Simulation summary

Q: What does HSE06 give for rhombohedral Li2CaTeI2 in R3m?
A: The theoretical band gap is 3.80 eV.

Q: What does r2SCAN give for tetragonal RaPbW2O8 in I-4?
A: The density is 7.79 g/cm³, the energy above competing phases is 16 meV/atom and the cohesive energy is 6.02 eV/atom.

Task: estimate the r2SCAN result for tetragonal LaPd5Al2 in I4/mmm.
Answer: highest vibration at Γ, without the longitudinal shift 324 cm⁻¹, lowest optical vibration 76 cm⁻¹ and frequency of La in step with its own copies 114 cm⁻¹

Q: What does r2SCAN give for orthorhombic K2GeO3 in Cmc21?
A: The density is 3.05 g/cm³, the energy above competing phases is 15 meV/atom and the cohesive energy is 4.27 eV/atom.
As measured, K2GeO3 (phase not stated) has a density of 3.4 g/cm³ (294.65 K).

Task: estimate the r2SCAN result for rhombohedral Sc3B2NS in R3m.
Answer: energy above competing phases 57 meV/atom and states at Fermi level 0.22 per eV per atom

Q: What does HSE06+D3 give for orthorhombic HgI2 in Cmc21?
A: The theoretical band gap is 2.61 eV.
When it is measured, the band gap is 2.39 eV (β).

Q: What does linear response in PBEsol give for trigonal Ti3O in P-31m?
A: The electron-phonon coupling λ is 0.47.

Q: What does HSE06 give for SiP2O7 in P63/m?
A: The theoretical band gap is 8.19 eV.

Task: estimate the r2SCAN+rVV10 result for monoclinic ordered InGa0.5Al0.5Se3 in Pm.
Answer: formation energy -0.74 eV/atom

Task: estimate the LDA against the same mixture result for monoclinic ordered Rb1.25Na1.75LuF6 in P2 (compare: mixture).
Answer: energy in LDA above the mixture of its competing phases 39 meV per atom

Q: What does r2SCAN give for orthorhombic (H3O)PbI3 in Ama2?
A: The energy above competing phases is 17 meV/atom.

Task: estimate the r2SCAN+rVV10 result for monoclinic Ca4C3H4 in C2/m.
Answer: density 2.25 g/cm³, energy above competing phases 41 meV/atom and cohesive energy 4.23 eV/atom

Q: What does r2SCAN give for Li3Sc3AlGe2 in P-62m?
A: The density is 3.35 g/cm³, the energy above competing phases is 31 meV/atom, the cohesive energy is 3.70 eV/atom and the states at Fermi level is 0.18 per eV per atom.

Task: estimate the r2SCAN result for RaAl4 in I4/mmm.
Answer: density 4.49 g/cm³, energy above competing phases -81 meV/atom, cohesive energy 3.35 eV/atom and states at Fermi level 0.23 per eV per atom

Task: estimate the a learned potential, quasi-harmonic to first order, on a structure that the potential relaxed and DFT didn't result for cubic HoCoPd6 in Fm-3m.
Answer: thermal expansion along c at 300 K by a learned potential 12.6 10⁻⁶/K

Task: estimate the r2SCAN result for hexagonal CaZnNI in P63mc.
Answer: formation energy -0.70 eV/atom

Q: What does r2SCAN+rVV10 give for LiInSnTe4 in I-4?
A: The density is 5.20 g/cm³ and the cohesive energy is 3.03 eV/atom.

Q: What does r2SCAN give for hexagonal RaCeN2 in P63/mmc?
A: The formation energy is -1.12 eV/atom.

Q: What does the Bethe-Salpeter equation (on r2SCAN's bands) give for orthorhombic Li3(NH2)2Br in Immm?
A: The binding energy of the lowest singlet exciton by the Bethe-Salpeter equation is 1.137 eV, the height of the first bright exciton above the lowest singlet is 0.000 meV, the total oscillator strength of the first bright exciton is 1.98 per nm³, the best-polarised oscillator strength of the first bright exciton is 5.9 per nm³ and the height of the lowest singlet exciton above the lowest triplet is 268.8 meV.

Q: What does r2SCAN+rVV10 give for tungstenite (WS2) in P63/mmc?
A: The lowest optical vibration is 25 cm⁻¹ and the highest vibration at Γ, with the longitudinal shift is 442 cm⁻¹.

Q: What does r2SCAN give for tetragonal Lu5YNiCu3 in P4mm?
A: The density is 9.48 g/cm³, the energy above competing phases is 38 meV/atom, the cohesive energy is 4.43 eV/atom and the states at Fermi level is 0.70 per eV per atom.

Q: What does r2SCAN+rVV10 give for orthorhombic GaSCl in Pnma?
A: The formation energy is -1.06 eV/atom.

Q: What does r2SCAN+rVV10 give for monoclinic K2MoO3Se in C2/m (remark: without LO-TO splitting)?
A: The highest zone-center phonon is 903 cm-1.

Q: What does r2SCAN give for ScAl3B8 in P6/mmm?
A: The formation energy is -0.27 eV/atom.

Task: estimate the r2SCAN with spin-orbit coupling result for rhombohedral ordered Mg0.5Cd0.5SnO3 in R3.
Answer: spin splitting at the valence edge in r2SCAN 4 meV, spin splitting at the conduction edge in r2SCAN 0.000 meV, Rashba coefficient of the conduction edge in r2SCAN 0.00 eV Å and valley splitting of the valence edge in r2SCAN 4 meV

Q: What does r2SCAN+rVV10 give for orthorhombic Na3NiGe3 in Cmcm?
A: The formation energy is -0.17 eV/atom.

Q: What does r2SCAN give for orthorhombic LiAsO3 in Pnma?
A: The change of the mean refractive index with pressure is -5.94 10⁻³ per GPa, the largest stress-optic coefficient is 3.64 per TPa, the largest acousto-optic figure of merit for longitudinal sound is 3.21 10⁻¹⁵ s³/kg and the largest Brillouin figure n⁷p²/ρv is 193 10⁻⁹ m² s/kg.

Q: What does r2SCAN give for trigonal Ca3Bi2 in P-3m1?
A: The density is 5.00 g/cm³.

Q: What does HSE06 give for monoclinic RbTl2In2Br5 in P2?
A: The theoretical least direct gap is 2.68 eV.

Task: estimate the r2SCAN result for tetragonal CaGa2Al2 in I4/mmm.
Answer: theoretical band gap 0.00 eV

Q: What does r2SCAN give for orthorhombic BaIn2 in Imma?
A: The resistivity at 300 K is 45.2 μΩ cm.

Task: estimate the r2SCAN result for wurtzite-stannite Cu2HgGeS4 in Pmn21.
Answer: volume 19.9 Å³/atom
In experiments on Cu2HgGeS4 (I-42m), the volume is 19.84 Å³/atom (diffraction).